Compound, Symmetry, Case, Functional, Remark, top zone-centre optical mode [cm⁻¹], experiment
InPd2Zn, P63/mmc, -, PET-OMat-S (machine-learned potential), without LO-TO splitting, 190, -
Al2GaS3, C2/m, -, SevenNet-0+D3(BJ) (machine-learned potential), without LO-TO splitting, 419, -
Ni6CoFe, Pmm2, -, MEAM (force field), without LO-TO splitting, 299, -
CsKPdSi2, P-6m2, -, DFT-LDA, without LO-TO splitting, 667, -
Co3PdSiGe3, Cm, -, GGA-PBEsol, without LO-TO splitting, 457, -
GaCu2PtSc4, R-3m, -, GGA-PBEsol, without LO-TO splitting, 244, -
NbLaSr2O6, C2/m, -, SevenNet-l3i5+D3(BJ) (machine-learned potential), without LO-TO splitting, 733, -
Rb3NaAu2Sb2, Pm, -, SevenNet-0 (machine-learned potential), doubtful: it relaxed to a cell whose proportions differ from the given one's by over 8%; without LO-TO splitting, 170, -
CClN, I4mm, -, rVV10, without LO-TO splitting, 2173, "CClN (Pmmn): highest zone-centre phonon = 2210 cm⁻¹ (polycrystal, 78 K, Raman)"
InMoO4, Cmmm, -, MACE-MPA-0 (machine-learned potential), without LO-TO splitting, 738, -
WY2, I4/mmm, at a pressure of 2 GPa, GGA-PBEsol, without LO-TO splitting, 177, -
Tl2TeCl4Br2, I4/mmm, -, GGA-PBEsol, without LO-TO splitting, 283, -
Y4Ga5Ge, C2/m, -, PET-MAD-S 1.6 (machine-learned potential), without LO-TO splitting, 203, -
AuAgBaSiTe3Se, P1, -, PET-OMat-S (machine-learned potential), without LO-TO splitting, 380, -
CrW2HfN2, P4mm, -, MACE-MPA-0 (machine-learned potential), without LO-TO splitting, 575, -
MgPb2GeS4, Pmm2, -, SevenNet-0 (machine-learned potential), without LO-TO splitting, 258, -